DFT results

At the PBEsol level, the point defect Ge_{As} (site 1 of 2) in monoclinic Ga5PAs4 [Cm] (1 in 12) (remark: doubtful) shows a ΔE_sub of 1.1 eV.
At the r²SCAN+rVV10 level, the point defect Co_{Ni} in rhombohedral NiFeSb [R3m] (1 in 8) (remark: doubtful: it includes the strain energy of another functional's geometry) shows a ΔE_sub of 0.2 eV.
According to PBE, orthorhombic WTiO4 [Cmmm] has a D(E) averaged from about 0.2 eV below to about 0.2 eV above E_F of 0.595 states/eV per atom.
According to revPBE, Pb substituting for Ga (site 4 of 5) in Ga5AlSb6 [P3m1] (1 in 15) (remark: doubtful: it includes the strain energy of another functional's geometry) has a ΔE_sub of 0.9 eV.
At the LDA level, the point defect Vac_{Sn}^0 in trigonal TiSnSe4 [P-3m1] (24-atom cell) shows a D(E) averaged from about 0.4 eV below to about 0.4 eV above E_F of 0.352 states/eV per atom.
According to PBE+D3(BJ), the point defect In_{Mg} in CdI2-type magnesium bromide (under -0.5% of biaxial strain in the (0001) plane, 11.1% In) has a lattice parameter a of 3.795 angstrom, a c lattice constant of 6.343 angstrom, a mean dopant–neighbour distance over the 6 closest atoms of 2.851 angstrom and a relative change in volume per atom of 0.836 %.
At the rev-vdW-DF2 level, GeBiSbTe4 [C2/m] shows a volume of 32 Å^3/atom.
At the PBEsol level, an isolated sheet of Ge2IBr3 shows a nearest-neighbor distance averaged over all atoms of 2.825 angstrom, a thickness between the outermost atoms of 3.713 angstrom, a lattice parameter a of 8.045 angstrom, an average nearest-neighbor distance around I (CN = 3) of 2.973 angstrom and an average nearest-neighbor distance around Br (CN = 3) of 2.799 angstrom.
According to r2SCAN, beta-LuAlB4 has a volume of 10 Å^3/atom. In the lab, LuAlB4 (Cmmm) shows a volume of 9.88 Å³/atom (298 K, diffraction).
According to rVV10, monoclinic Ge2STe [P21/m] has a calculated electronic band gap of 0.3 eV.
At the WC level, the (001) surface plane of monoclinic TiGeSi [C2/c] (6.5 Å film) shows a work function of 4.0 eV.
At the vdW-DF-cx level, Hf3S4Se2 [Cm] (remark: doubtful) shows an electron effective mass of 0.51 mₑ.
According to PBEsol+D3(BJ), the (10-10) surface plane of wurtzite zinc oxide [P63mc] (11.4 Å film) has a VBM depth below vacuum of 5.9 eV. In the lab, it shows an ionisation energy of 8 eV ((10-10) face).
According to r2SCAN, a neutral Pt-on-Pd antisite in L10 PdPt [P4/mmm] (32-atom cell) (remark: doubtful) has a D(E) averaged from about 0.4 eV below to about 0.4 eV above E_F of 1.486 states/eV per atom.
According to vdW-DF-cx, the point defect Cd_{In} in tetragonal Ba3In2O5F2 [I4/mmm] (1 in 4) (remark: doubtful: it includes the strain energy of another functional's geometry) has a ΔE_sub of 2.4 eV.
At the PBEsol level, the point defect Vac_{Zr}^0 in gamma-zirconium monohydride [P42/mmc] (32-atom cell) shows a D(E) averaged from about 0.4 eV below to about 0.4 eV above E_F of 0.555 states/eV per atom.
According to non-SCC DFTB (tight binding), the (0001) surface of beta-Si3N4 [P63/m] (5.9 Å film) has a surface energy γ of 1.6 J m⁻². When Si3N4 (phase not stated) is measured, the mean surface energy is 1.8 J/m² (clean powder).
At the PBEsol level, monoclinic SnGeO4 [P21/c] shows a formation energy per atom of -1.6 eV atom⁻¹.
According to HSE06@PBE, the (010) surface of GeSiO4 [Cc] (8.9 Å film) has a calculated electronic band gap of 5.9 eV.
According to rVV10, the (110) surface of InBi [F-43m] (14.2 Å film) has a calculated electronic band gap of 0.0 eV.
At the LDA level, the (11-20) surface plane of rhombohedral Al2PAs [R3m] (9.9 Å film) shows a VBM depth below vacuum of 5.7 eV.
At the PBE level, Si substituting for P in CeOs4P12 [Im-3] (1 in 24) (remark: doubtful: it includes the strain energy of another functional's geometry) shows a ΔE_sub of 1.2 eV.
At the PBE+D3 level, the point defect Vac_{Zn}^0 in a sheet of ZnIn2S4 (zinc indium sulfide) (28-atom cell) shows a net spin magnetic moment per cell of 1.936 μ_B and a highest spin magnetic moment among all atomic sites of 0.617 μ_B.
At the PBE+D3(BJ) level, the (100) surface plane of anti-Ruddlesden-Popper Ca4P2O (11.3 Å film) (remark: doubtful: it includes the strain energy of another functional's geometry) shows a surface energy γ of 1.2 J m⁻².
According to PET-MAD-S 1.6 (machine-learned potential), trigonal Al2PSb [P3m1] has a modulus of rigidity (Hill average) of 33.53 GPa, an aggregate Young's modulus Y (VRH) of 85.41 GPa, an elastic constant C11 of 107.4 GPa, an elastic constant C12 of 42.80 GPa, an elastic constant C13 of 32.12 GPa and an elastic constant C33 of 138.4 GPa.
At the PBE level, rhombohedral SnGe [R-3m] shows a formation energy per atom of 0.0 eV atom⁻¹.
At the PBEsol level, the (11-20) surface of Al2AsSb [P3m1] (8.4 Å film) shows a VBM depth below vacuum of 5.2 eV.
According to PBEsol, the (11-20) surface plane of rhombohedral SrZrO2 [R3m] (7.3 Å film) has a surface energy γ of 0.5 J m⁻².
According to PW91, the (11-20) surface plane of trigonal Si2CGe [P3m1] (6.9 Å film) (remark: doubtful: it includes the strain energy of another functional's geometry) has a surface energy γ of 0.3 J m⁻².
At the SevenNet-0 (machine-learned potential) level, Al4B4AsP5Sb2 [P1] shows a formation energy per atom of -0.1 eV atom⁻¹.
According to PBE, the (100) surface plane of tetragonal LiLaTiO4 [P4/nmm] (7.5 Å film) has a nearest-neighbor distance averaged over all atoms of 2.002 angstrom, an extent of the slab's atomic coordinates along the surface normal of 6.422 angstrom and a shortest nearest-neighbor distance of 1.766 angstrom.
According to PBEsol, the point defect Vac_{Li}^0 in orthorhombic LiInSnO4 [Pmc21] (28-atom cell, from the pure elements) (remark: doubtful: it includes the strain energy of another functional's geometry) has an E_form of 4.8 eV.